Computed values

Co9 Ta2 W1 [R3m, #160] by vdW-DF-cx → calculated band gap 0.00 eV
Al1 Ga1 O6 Sc2 [Cm, #8], (010)-plane biaxial strain: +1.2% by optB88-vdW → average electron effective mass 0.55 m₀
Zn₂As₂O₇ (zinc pyroarsenate) [C2/m, #12], (010)-plane biaxial strain: +2.4% by GGA-PBE → calculated direct band gap 1.949 eV
O8 Si2 V1 Y1 [I4̄m2, #119] by RPBE → reciprocal of the direction-averaged inverse hole effective mass 2.705 m₀
TaWMo2N4 [P3m1], +1% uniaxial strain along [0001] by PET-OMat-S (machine-learned potential) → volume per atom 10.4 Å3/atom
Ba1 O9 Sn1 Sr2 Ti2 [P3m1, #156] by GGA-PBE (remark: doubtful) → reciprocal of the direction-averaged inverse hole effective mass 1.152 m₀
LiAlO₂ (lithium aluminate) [R3m, #160] by GGA-PBE → energy relative to the P3m1 phase -147.6 meV per atom
Cs1 Mn1 Na1 O2 [Cccm, #66] by PBE+U → formation enthalpy -1.65 eV atom⁻¹
PbTiO3 [Amm2], +0.75% biaxial strain in the (001) plane by GGA-PBE → frequency of the lowest Γ-point optical mode (negative values denote imaginary frequencies) 48.51 1/cm
Ge1 Ni1 Pd1 Si1 [P2₁/m, #11] by PET-OMat-S (machine-learned potential) → Voigt–Reuss–Hill shear modulus 44.31 GPa, Hill-averaged Young's modulus 119.9 GPa
Mg1 S5 Zn4 [R3m, #160], at a pressure of 16 GPa by BLYP → calculated band gap 2.96 eV
Ir1 Pt1 Si2 [Pmn2₁, #31], uniaxial [010] strain of -2.25%, laterally clamped by GGA-PBEsol → density of electronic states g(E) within roughly 0.2 eV on either side of the Fermi level 0.126 states/eV per atom, strain energy per atom 11.08 meV per atom, tension-positive uniaxial stress -11.21 GPa
Si8 Ti2 V1 W1 [C222, #21] by PET-MAD-S 1.6 (machine-learned potential) → volume per atom 13.3 Å3/atom
SiC (silicon carbide) [P6₃/mmc, #194], constrained to the GeC lattice by DFT-LDA → reciprocal of the direction-averaged inverse hole effective mass 0.566 m₀; vs observed: unstrained SiC (4H, P63mc): hole mass = 1 m_e (density-of-states)
cubic hafnium oxide by GW (G0W0 from PBE) → calculated band gap 5.08 eV; vs observed: HfO2 (monoclinic, P21/c): band gap = 6.0 eV (approximate)
cubic calcium zirconate by GGA-PBE → volume per atom 14.1 Å3/atom; vs observed: volume = 12.99 Å³/atom (diffraction)
Cd2 Ga1 In1 O8 Sc2 [C2/m, #12] by WC (remark: doubtful) → reciprocal of the direction-averaged inverse hole effective mass 1.596 m₀
Mo1 S4 Sn1 [P6̄m2, #187] by PBE+D3(BJ) → density 4.892 g/cm³, average nearest-neighbour interatomic distance 2.500 Å, a-axis lattice constant 3.366 Å, c 11.86 Å, average distance from the Sn site to its 6 nearest neighbors 2.545 Å
S5 Sb1 Ta1 [P2/m, #10] by GGA-PBEsol → calculated band gap 0.00 eV
Na2FBr [R-3m] by GGA-PBEsol → static dielectric constant 8.8
WO2, sheet by GGA-PBE → average nearest-neighbour interatomic distance 2.057 Å, thickness d from the bottommost to the topmost atom 2.482 Å, a-axis lattice constant 2.841 Å, average distance from the O site to its 3 nearest neighbors 2.057 Å
Fe1 Mn1 Ni2 [Pmmm, #47], uniaxial [001] strain of -3.6% by GGA-PBE → a-axis lattice constant 2.603 Å, b-axis length 3.524 Å, c 5.078 Å, density 8.134 g/cm³, average nearest-neighbour interatomic distance 2.518 Å, shortest center-to-vertex distance in the Ni coordination polyhedron 2.505 Å
pyrochlore cadmium pyroantimonate, uniaxial [001] strain of +3% by PET-OMAD-S (machine-learned potential) → volume per atom 12.7 Å3/atom
AgNa3O2 [R-3m] by MACE-MPA-0+D3(BJ) (machine-learned potential) → elastic stiffness constant C11 51.33 GPa, elastic stiffness constant C12 40.08 GPa, elastic stiffness constant C13 24.05 GPa, elastic stiffness constant C33 30.83 GPa, elastic stiffness constant C44 -2.46 GPa